Calculated properties

CrNaTe2 (No. 164) | r2SCAN meta-GGA (remark: the magnetic order is undecided) | total magnetic moment per atom 0.0 Bohr magnetons per atom; vs experiment: saturation moment per atom 0.65 μB (single crystal, in a saturating field, 2 K, SQUID magnetometry)
Sn2Cd2SbP3 (No. 5) | r2SCAN meta-GGA | total magnetic moment per atom 0.0 Bohr magnetons per atom
rhombohedral Bi2Te3 (No. 166) | optB86b-vdW | total magnetic moment per atom 0.0 Bohr magnetons per atom
CaCuVO4(OH) (P212121) | r2SCAN meta-GGA (remark: the magnetic order is undecided) | total magnetic moment per atom 0.1 Bohr magnetons per atom
Ta2PtSe6 (P-31m) | r²SCAN+D4 (remark: the magnetic order is undecided) | total magnetic moment per atom 0.0 Bohr magnetons per atom
ZnAg2GeSeS3 (No. 8) | r²SCAN+rVV10 | total magnetic moment per atom 0.0 Bohr magnetons per atom
ScCuSrTe3 (No. 63) | r²SCAN+rVV10 | total magnetic moment per atom 0.0 Bohr magnetons per atom
Re3Ti (No. 71) | r2SCAN meta-GGA | total magnetic moment per atom 0.0 Bohr magnetons per atom
Mg5CuO6 (No. 12) | r²SCAN+U+rVV10 | total magnetic moment per atom 0.0 Bohr magnetons per atom
Tl2Ti4AsO24P5 (No. 5) | HSE06 hybrid DFT | total magnetic moment per atom 0.0 Bohr magnetons per atom
Fe9ZrHf2 (No. 166) | r2SCAN meta-GGA | total magnetic moment per atom 1.5 Bohr magnetons per atom
NbHfTe4 (No. 164) | r²SCAN+rVV10 (remark: the magnetic order is undecided) | total magnetic moment per atom 0.1 Bohr magnetons per atom
MgCu2GeSe4 (No. 82) | r²SCAN+rVV10 | total magnetic moment per atom 0.0 Bohr magnetons per atom
CdPd2 (No. 62) | r2SCAN meta-GGA | total magnetic moment per atom 0.0 Bohr magnetons per atom
Th3AsN3 (R3m) | r2SCAN meta-GGA | total magnetic moment per atom 0.0 Bohr magnetons per atom
Ba15PbO4F24 (Cm) | PBE0 | total magnetic moment per atom 0.0 Bohr magnetons per atom
1T-CrSe2 | rev-vdW-DF2 (remark: the magnetic order is undecided) | total magnetic moment per atom 0.7 Bohr magnetons per atom
Bi2Sc3Se (No. 194) | r²SCAN+rVV10 | total magnetic moment per atom 0.0 Bohr magnetons per atom
Hf4NbC5 (R-3m) | r2SCAN meta-GGA | total magnetic moment per atom 0.0 Bohr magnetons per atom
Sn2Ca5As6 (No. 55) | r²SCAN+rVV10 | total magnetic moment per atom 0.0 Bohr magnetons per atom
Cr4Sn3GeP8O32 (No. 8) | r²SCAN+U | total magnetic moment per atom 0.0 Bohr magnetons per atom
Cu3Ni7 (No. 166) | r2SCAN meta-GGA (remark: the magnetic order is undecided) | total magnetic moment per atom 0.0 Bohr magnetons per atom; vs experiment: Cu0.3Ni0.7 (alloy): saturation moment per atom 0.17 μB (150 K, 23.4 nm thick film, at 4.5 kOe, polarized neutron reflectometry)
Y6Se2S3 (C2/m) | r2SCAN meta-GGA | total magnetic moment per atom 0.0 Bohr magnetons per atom
TiMn2B4 (Immm) | r2SCAN meta-GGA | total magnetic moment per atom 0.7 Bohr magnetons per atom